Calculated properties

We ran PBEsol on tetragonal Mg1 Pb2 S2 Se1 (space group I4/mmm) and found that its B0 is 56 GPa.

We ran PBEsol on hexagonal As3 Ni4 Si1 (space group P-6m2) and found that its B0 is 163 GPa.

When Pt4AgTiCu4 (space group Pmmm) (at 5 GPa) is calculated with PBEsol, the lowest optical phonon frequency at Γ (imaginary shown as negative) is 46.64 cm⁻¹.

We ran PBEsol on TiNbMg (space group Imm2) and found that its Poisson's ratio from the Hill-averaged bulk and shear moduli is 0.282, its polycrystalline longitudinal sound velocity is 5.760 km s⁻¹, its isotropic aggregate VS is 3.174 km s⁻¹ and its Debye temperature derived from elastic moduli is 401.8 K.

When cubic Ag1 Cl6 Cs1 Fr1 Tl1 (space group F-43m) is calculated with PBEsol+SOC (remark: without LO-TO splitting), the maximum zone-center phonon frequency (no LO-TO splitting) is 222 cm⁻¹.

When spinel MgV2O4 (space group Fd-3m) (uniaxial strain ∥ [001]: -1.6%) is calculated with r2SCAN+rVV10 (remark: not the ground state), the computed bandgap is 0.00 eV.

We ran PET-OMat-S (machine-learned potential) on tetragonal Nb1 Pt2 Zn1 (space group P4/mmm) and found that its GH is 44.58 GPa, its Hill Young's modulus EH is 125.1 GPa, its elastic modulus C11 is 256.4 GPa, its elastic modulus C12 is 215.8 GPa, its elastic modulus C13 is 160.7 GPa and its elastic modulus C33 is 345.1 GPa.

We ran SCAN+rVV10 on PbZnSe2 (space group I-42d) and found that its electron band mass is 0.37 m0.

When η-AuSn4 (space group Ccce) is calculated with HSE03+SOC, the average volume per atom is 25.4 Å^3/atom. When AuSn4 (Aea2) is measured, the volume is 24.84 Å³/atom (diffraction).

When tetragonal Ag2 Cu1 Rb1 S2 (space group I4/mmm) is calculated with HSE06, the lowest optical phonon frequency at Γ (imaginary shown as negative) is -31.68 cm⁻¹.

We ran PBEsol on tetragonal potassium orthovanadate (space group I-42m) and found that its computed direct band gap is 3.803 eV.

We ran HSE06 on CsVCl6 (space group C2/m) and found that its heat of formation is -1.34 eV/atom.